DFT results

Task: estimate the r2SCAN+rVV10 result for orthorhombic Al2CS in Pna2_1.
Answer: bulk elastic modulus 121 GPa

Task: estimate the PBEsol result for orthorhombic K3Tl4Te4 in Immm.
Answer: modulus of elasticity in shear 6 GPa and tensile modulus 15 GPa

Q: What does r²SCAN give for orthorhombic Ti3GeN in Cmcm?
A: The λ × mean-squared phonon energy from r2SCAN (SOC correction included, if any) is 364 meV² and the logarithmic average phonon frequency ω_log in r2SCAN, including any spin-orbit correction is 27.7 meV.

Task: estimate the HSE06 result for tetragonal CuMnGaS3 in I-42d.
Answer: theoretical E_g 2.6 eV

Task: estimate the r2SCAN+rVV10 result for the (110) facet of tetragonal In2Se2S in I4_1md (remark: perhaps lowered by a distortion).
Answer: γ_surf 0.5 J/m^2

Q: What does PBE0 give for orthorhombic RaSrDy4O8 in Pmc2_1?
A: The mean atomic volume is 15 Å3/atom.

Q: What does r²SCAN give for orthorhombic KBa12Ag5 in Immm?
A: The ρ is 4.17 g/cm3, the E_coh is 2.32 eV per atom and the DOS at the Fermi level is 0.84 per eV per atom.

Q: What does HSE06 give for tetragonal Cd5Al2Te8 in I-4m2?
A: The mean atomic volume is 34 Å3/atom.

Task: estimate the r²SCAN result for tetragonal Sc5SiTe4 in I4/m.
Answer: mean atomic volume 25 Å3/atom

Q: What does r2SCAN+rVV10 give for monoclinic Pr3Si2S8I in C2/c?
A: The mean atomic volume is 24 Å3/atom.
As measured, Pr3Si2S8I (C2/c) has a volume of 23.64 Å³/atom (diffraction).

Q: What does a thermal average over PBEsol's bands (fitted to HSE06's, with spin-orbit coupling) give for tetragonal HgBeTe2 in I-42d?
A: The HSE06 conductivity effective mass of electrons is 0.195 m_e.

Task: estimate the r2SCAN+U+rVV10 result for Ba2CuO2I in P21/m.
Answer: formation energy per atom -2.2 eV per atom